formula, symmetry, system, functional, remark, result, lab value
β-Ga2O3, C2/m, "F substituting for O (site 1 of 3), 1 in 18", SevenNet-0 (machine-learned potential), -, ΔE_sub 0.47 eV, -
potassium aluminium tetrafluoride, I-4m2, "Pb atom occupying a K lattice site (PbK), 1 out of 8", PBEsol+D3(BJ), -, net spin magnetic moment per cell 1 Bohr magnetons; maximum site-projected spin moment 0.237 Bohr magnetons, -
(100)-oriented ordered Cd0.6Hg0.4Se surface, I-4m2, 6.5 Å thick, GGA-PBEsol, -, valence band maximum below the vacuum level 5.41 eV, -
(100)-oriented La2Sb surface, I4/mmm, 9.1 Å thick, GGA-PBE, -, vacuum work function 2.01 eV, -
HfGeSi4N8, I-4, "neutral O interstitial, 28-atom cell, from the pure elements", SevenNet-0+D3(BJ) (machine-learned potential), -, formation energy 0.56 eV, -
RhPtPb4, Cmme, -, GGA-PBEsol, -, density of states within about 0.4 eV of the Fermi energy 0.524 states/eV per atom, -
(010)-oriented Cd4PbS5 surface, C2/m, 7.8 Å thick, r²SCAN, -, valence band maximum below the vacuum level 5.20 eV, -
(110)-oriented ordered Mg0.5Cd0.5Se surface, Pmn2_1, 7.6 Å thick, GGA-PBEsol, -, valence band maximum below the vacuum level 5.57 eV, -
YAl2GaN4, P2/m, -, GGA-PBEsol, -, lattice parameter along the a axis 5.227 Å; b 3.086 Å; c-axis lattice parameter 5.307 Å; crystallographic density Dx 5.497 g/cm^3; mean distance to the closest neighbouring atom 2.089 Å; average distance d_avg from Ga to the 6 nearest atoms 2.208 Å, -
HgZn5S6, Pm, -, GGA-PBEsol, -, crystallographic density Dx 4.938 g/cm^3; mean distance to the closest neighbouring atom 2.333 Å; lattice parameter along the a axis 6.675 Å; b 3.838 Å; c-axis lattice parameter 9.449 Å; lattice parameter β (conventional cell) 90.16 deg, -
Li5In4, -, "(0001) film, about 9 Å thick ({111} on the underlying cubic axes)", r²SCAN, -, density of states within about 0.2 eV of the Fermi energy 0.245 states/eV per atom, -
gallium monoarsenide, -, "neutral Ga-on-As antisite defect (GaAs), 32-atom simulation cell", GGA-PBE, "doubtful: the moment doesn't fit the electron count, so bands are partly filled on this k-mesh", net spin magnetic moment per cell 0.886 Bohr magnetons; maximum site-projected spin moment 0.092 Bohr magnetons, -
BaH2, Pnma, "(100) surface, 16.6 Å film", WC, -, electron affinity (EA) 2.11 eV, -
AlSb, Cmc21, "neutral Sb vacancy, under +0.5% of biaxial strain in the (11-20) plane, 32-atom cell, Al-rich", GGA-PBEsol, -, formation energy 3.23 eV, -
ilmenite-type manganese metastannate, R-3, -, r²SCAN, -, lattice parameter along the a axis 5.361 Å; c-axis lattice parameter 14.48 Å, "a = 5.359, c = 14.505 Å (diffraction)"
(010)-oriented ordered In0.5Sc0.5N surface, Cm, 7.1 Å thick, r²SCAN+D3(BJ)-ATM, -, electron affinity (EA) 2.98 eV, -
InGa3P2As2, Cm, "(010) surface, 6.0 Å film", SevenNet-l3i5 (machine-learned potential), -, surface energy γ 0.62 J m⁻², -
PdCoOSe, R3m, "(11-20) surface, 7.9 Å film", GGA-PBE, -, density of states within about 0.2 eV of the Fermi energy 0.740 states/eV per atom, -
W7Ti, Cmmm, "Ta atom occupying a W lattice site (TaW) (site 1 of 4), 3.57% Ta substitution", r²SCAN+D3(BJ)-ATM, -, density of states within about 0.4 eV of the Fermi energy 0.548 states/eV per atom, -
MgZn2O3, Cm, -, GGA-PBEsol, -, average volume per atom 11.8 Å³/atom, -
ZnAlGa2, Cm, -, GGA-PBE, -, theoretical band gap 0.00 eV, -
(100)-oriented ferroelectric orthorhombic hafnium(IV) oxide surface, -, 10.4 Å thick, GGA-PBEsol, -, electron affinity (EA) 3.00 eV, HfO2 (phase not stated): electron affinity 2.7 eV
alpha-Hg3S2Cl2, -, "As atom occupying a S lattice site (AsS), 1 out of 8", r²SCAN, -, lattice parameter along the a axis 9.100 Å; average distance from the dopant site to its 3 nearest neighbors 2.506 Å; relative change in mean atomic volume 1.550 %, -
ordered Sn0.5Ge0.5S0.5Se0.5, Pm, "sheet, 2L", GGA-PBE, doubtful, valence band maximum below the vacuum level 4.82 eV, -
ordered GaTe0.25Se0.75, P2/m, -, PBE+D3(BJ), -, theoretical band gap 0.56 eV, -
BiSbSTe2, R3m, "sheet, layer count 1", LDA+SOC, doubtful: it includes the strain energy of another functional's geometry, formation energy from the elements -0.17 eV/atom, -
rammelsbergite (NiAs2), Pnnm, "Cu substituting for Ni, 1 in 8", GGA-PBEsol, -, ΔE_sub 1.17 eV, -
ordered Ge0.2Si0.8, C2, "neutral O in an interstitial position (O_i), 30-atom simulation cell", GGA-PBEsol, -, theoretical largest gap near EF 0.559 eV; theoretical highest occupied to lowest unoccupied eigenvalue gap 0.559 eV, "Ge0.2Si0.8 (alloy, amorphous): optical gap 1.62 eV (film, hydrogenated (a-Si1-xGex:H), glow discharge)"
ordered Na0.75Li0.25S, P-6m2, -, GGA-PBEsol, -, electron effective mass 0.41 m_e, -
Ni6CoFe7, P4/mmm, "Cu atom occupying a Ni lattice site (CuNi) (site 2 of 3), 16.7% Cu substitution", AM05, -, density of states within about 0.4 eV of the Fermi energy 0.978 states/eV per atom; near-EF spin polarization -23.88 %; net spin magnetic moment per cell 22.03 Bohr magnetons; maximum site-projected spin moment 2.554 Bohr magnetons, -
ordered Sn0.5Si0.5CrSe3, -, sheet, GGA-PBE, -, maximum site-projected spin moment 2.855 Bohr magnetons, -
4H-carborundum, P6_3mc, "neutral C-on-Si antisite defect (CSi) (site 1 of 2), 32-atom simulation cell", LAK, -, theoretical largest gap near EF 2.708 eV; theoretical highest occupied to lowest unoccupied eigenvalue gap 2.708 eV, "undoped SiC (4H, P63mc): band gap 3.3 eV (indirect)"